Calculated properties

PbSnSSe (space group R3m, rhombohedral) (+0.8% (0001) biaxial strain) was studied in PBE0-1/3, where its volume equals 27 Å^3/atom.
Within DFT (PBEsol), CaRhO<sub>6</sub>I (space group P312, trigonal) is found to have a volume of 13 Å^3/atom.
In<sub>4</sub>NP<sub>2</sub>As (space group R3m, rhombohedral) (at p = 2 GPa) was studied in HSE06 hybrid DFT, where its volume equals 23 Å^3/atom.
Experiment gives Li3LaBi2 (P-3m1) a volume of 24.06 Å³/atom (200 K, diffraction). Li<sub>3</sub>LaBi<sub>2</sub> (space group P-3m1, trigonal) was studied in DFT (PBEsol), where its volume equals 24 Å^3/atom.